Calculated properties

Within DFT-LDA, Sc4RhAg3 (space group P4/mmm) is found to have a D(E) averaged from about 0.4 eV below to about 0.4 eV above E$_F$ of 0.869 states/eV per atom.
Within DFT (r2SCAN), double perovskite La$_2$CoPtO$_6$ is found to have a largest single-site spin moment (m$_{max}$) of 2.550 Bohr magnetons. As measured, it has an ordered moment of 2.8 μB (monoclinic double perovskite, for Co, 12 K, neutron powder diffraction).
A neutral Cu monovacancy in CuSnSb$_2$ (space group I-42d, no. 122) (pure-element reservoirs, 32-atom supercell) was studied in hybrid DFT (HSE06) (remark: doubtful: it includes the strain energy of another functional's geometry), where its ΔE$_f$ equals 0.76 eV.
Within DFT (PBEsol), ordered Ba$_{0.8}$Ca$_{0.2}$Te (space group R-3m, no. 166) is found to have a m$_h$* (harmonic average over directions) of 0.417 mₑ, a G$_{Hill}$ of 18.56 GPa, an aggregate Young's modulus Y (VRH) of 47.00 GPa, a stiffness matrix element C11 of 56.04 GPa and a stiffness matrix element C12 of 18.31 GPa.
C on the Si site in high-pressure clinoenstatite (MgSiO$_3$) (1 out of 8) was studied in DD-RSH-CAM, where its computed width of the largest electronic gap close to E$_F$ equals 9.248 eV and its computed electronic gap between occupied and empty levels equals 9.248 eV. Measurements on undoped MgSiO3 (enstatite, Pbca) find a band gap of 8.8 eV (300 K, normal-incidence specular reflectance).
a (001)-oriented Cu$_3$ZnAl$_2$ surface (space group Imma, no. 74) (6.3 Å thin film) was studied in vdW-DF2 (remark: doubtful), where its D(E) averaged from about 0.2 eV below to about 0.2 eV above E$_F$ equals 0.256 states/eV per atom.
Within DFT (r2SCAN), a (100)-oriented Fe$_4$Ni$_5$ surface (space group I4/mmm, no. 139) (15.0 Å thin film) is found to have a computed band gap of 0.00 eV.
Within TASK, a (100)-oriented HfGeO$_4$ surface (space group P-42$_1$m, no. 113) (9.2 Å thin film) is found to have an E$_{vac}$ − E$_{CBM}$ of 2.82 eV.
LaY$_2$In$_3$Se$_6$ (space group C2/m, no. 12) was studied in hybrid DFT (HSE06), where its mean atomic volume equals 29.7 Å³ per atom.
TiVO$_4$ (space group C222$_1$, no. 20) was studied in DFT (r2SCAN), where its mean atomic volume equals 11.2 Å³ per atom.
A (110) film of Ba3Ga2 (about 12 Å thick, with Eu for the outermost Ba) was studied in DFT (PBEsol), where its net magnetic moment μ equals 0.74 Bohr magnetons per atom.
Li on the Mo site in alpha-MoO$_3$ (space group Pnma, no. 62) (25% Li-doped) was studied in SCAN0, where its computed width of the largest electronic gap close to E$_F$ equals 3.125 eV, its computed electronic gap between occupied and empty levels equals 3.125 eV, its total spin magnetic moment of the cell equals 3 Bohr magnetons and its largest single-site spin moment (m$_{max}$) equals 0.901 Bohr magnetons. Measurements on undoped MoO3 (orthorhombic alpha-MoO3, Pnma) find a band gap of 3.2 eV.
CsPbI$_3$ (space group Cmcm, no. 63) was studied in DFT-LDA, where its mean atomic volume equals 41.7 Å³ per atom. Experimentally, CsPbI3 (Pnma) has a volume of 44.51 Å³/atom (295 K, diffraction).
Within DFT (r2SCAN), L12 Pt3Ag (space group Pm-3m) is found to have a lattice parameter a of 3.967 angstrom, a ρ of 18.43 g cm⁻³, an average nearest-neighbor distance ⟨d$_{NN}$⟩ of 2.805 angstrom and a smallest interatomic separation of 2.805 angstrom. In experiments on it, a = 3.88 Å (γ, L1_2 (AuCu3 type), composition approximate).
Within hybrid DFT (HSE06), a (11-20)-oriented ordered LiBa$_{0.5}$Ca$_{0.5}$P surface (space group P-3m1, no. 164) (11.0 Å thin film) is found to have a computed band gap of 1.75 eV.
Hf2ZrSnS8 (space group C2/m) was studied in HSE06+D3(BJ), where its computed band gap equals 1.51 eV.
Within HSE06+D3(BJ), ordered Zr$_{0.5}$Ti$_{0.5}$Te$_2$ (space group P2/m, no. 10) is found to have a computed band gap of 0.00 eV.
Within DFT (r2SCAN), FeCo$_4$Pt$_5$ (space group Pmmm, no. 47) is found to have a D(E) averaged from about 0.4 eV below to about 0.4 eV above E$_F$ of 0.753 states/eV per atom, a near-E$_F$ spin polarization of -60.04 % and a largest single-site spin moment (m$_{max}$) of 3.245 Bohr magnetons.
Within DFT (r2SCAN), a neutral Ga monovacancy in CsGaH$_4$ (space group Pnma, no. 62) (supercell of 48 atoms) is found to have a mean outward displacement of first-shell atoms from the defect site of -0.532 angstrom and a greatest distance moved by any host atom of 2.751 angstrom.
Within r²SCAN+D3(BJ), ZrS$_2$Br$_2$ (space group P-1, no. 2) (remark: doubtful) is found to have a m$_e$* of 2.66 mₑ.
a (11-20)-oriented ThCd$_2$ surface (space group P6/mmm, no. 191) (12.5 Å thin film) was studied in hybrid DFT (HSE06), where its work function equals 4.00 eV.
Within DFT (r2SCAN), InGaAl₃O₈ (space group Cm, no. 8) (remark: doubtful: the cell and its end members may not have kept one structure) is found to have an energy of mixing ΔE$_{mix}$ (reference states: Ga$_2$Al$_3$O$_8$ and In$_2$Al$_3$O$_8$, both in space group C2/m) of 48.14 meV atom⁻¹.
Mo-site Bi (site 2 of 2) in orthorhombic ZrMo₂ReS₈ (space group Pmm2) (1/4 substitution) was studied in DFT (r2SCAN), where its D(E) averaged from about 0.4 eV below to about 0.4 eV above E$_F$ equals 0.361 states/eV per atom.
a (001)-oriented MgPd$_2$Ag$_6$ surface (space group C2/m, no. 12) (18.0 Å thin film) was studied in DFT (r2SCAN), where its surface energy γ equals 1.14 J/m^2.
Within hybrid DFT (HSE06), the (100) surface of Co2Cu5 (space group C2/m) (8.2 Å film) (remark: doubtful: it includes the strain energy of another functional's geometry) is found to have a surface energy γ of 1.46 J/m^2.
Within hybrid DFT (HSE06), the (110) surface of SrMoF6 (space group I4/m) (8.7 Å film) is found to have a net magnetic moment μ of 0.25 Bohr magnetons per atom.
Within DFT (PBEsol), a neutral Ti-on-Hf antisite in Hf2Ti4In2C (space group I4/mmm) (36-atom cell, from the pure elements) is found to have a ΔE$_f$ of 0.01 eV.
Within DFT (PBEsol), a (010)-oriented PtNi$_3$Si$_4$ surface (space group P2$_1$/m, no. 11) (8.5 Å thin film) is found to have a work function of 4.77 eV.
Within MS0, Pb on the In site (site 2 of 2) in ordered In$_{0.75}$Al$_{0.25}$As$_{0.5}$Sb$_{0.5}$ (space group Amm2, no. 38) (1 out of 12) (remark: doubtful: it includes the strain energy of another functional's geometry) is found to have a substitution energy E$_{sub}$ of 0.97 eV.
Si substituting for N (site 1 of 3) in InGa5N3As3 (space group P3m1) (1 in 12) was studied in DFT (PBEsol) (remark: doubtful: the moment doesn't fit the electron count, so bands are partly filled on this k-mesh), where its total spin magnetic moment of the cell equals 0.551 Bohr magnetons and its largest single-site spin moment (m$_{max}$) equals 0.057 Bohr magnetons.
a (11-20)-oriented SrZn$_3$ surface (space group R-3m, no. 166) (8.6 Å thin film) was studied in DFT (PBEsol), where its work function equals 3.57 eV.
Within DFT (PBEsol), Pb on the Ga site (site 3 of 5) in Rh$_3$Ga$_5$ (space group P-1, no. 2) (1 out of 20) is found to have a substitution energy E$_{sub}$ of 1.96 eV.